DFT results

| formula | symmetry | case | method | atomic volume [Å3/atom] | experiment |
|---|---|---|---|---|---|
| cubic CsO4Cl | F-43m | -0.5% uniaxial strain along [110] | MACE-MPA-0+D3(BJ) (machine-learned potential) | 21 | unstrained CsO4Cl (F-43m): volume = 21.01 Å³/atom (diffraction) |
| tetragonal bismuth cobalt sulfide BiCoS3 | P4mm, #99 | -2% axial strain in the [001] direction | DFT-PBEsol | 19 | - |
| monoclinic zirconium titanium nitride ZrTi2N3 | C2/m, #12 | (010)-plane biaxial strain: +1.2% | DFT-PBEsol | 10 | - |
| delafossite CoAgO2 | R-3m, #166 | - | SevenNet-0 (machine-learned potential) | 11 | - |